1. WHfC2 (No. 166): DFT-PBE atomic volume 11.4 Å³/atom
2. WCoBa2O6 (No. 225): DFT-PBE density 7.52 g/cm³, signed distance to the hull of all other phases (positive above) 42 meV atom⁻¹, cohesive energy per atom 5.89 eV/atom
3. Pd2TmGe2 (No. 139): DFT-r2SCAN (remark: 4f moments left out) net magnetization 0.00 Bohr magnetons per atom
4. KDA (No. 122): the Bethe-Salpeter equation (on r2SCAN's bands) Bethe-Salpeter binding energy Eb of the first singlet exciton 1.542 eV, energy of the first bright exciton relative to the lowest singlet exciton 453 meV, total oscillator strength per unit volume of the lowest-energy bright exciton 0.43 per nm³, f_osc (first bright exciton, optimal polarization) 1.3 per nm³, ΔEST 457.3 meV
5. rubidium germanium bromide (No. 19): r2SCAN+rVV10 E_f -1.19 eV/atom
6. orthorhombic hydrogen chloride: rev-vdW-DF2 net magnetization 0.00 Bohr magnetons per atom
7. 3R-molybdenum disulphide: vdW-DF3-opt2 atomic volume 17.7 Å³/atom; vs measured: volume 17.73 Å³/atom (diffraction)
8. Heusler MnFe2Ge: DFT-PBE density 8.59 g/cm³, signed distance to the hull of all other phases (positive above) -10 meV atom⁻¹, cohesive energy per atom 4.47 eV/atom, D(EF) 0.75 per eV per atom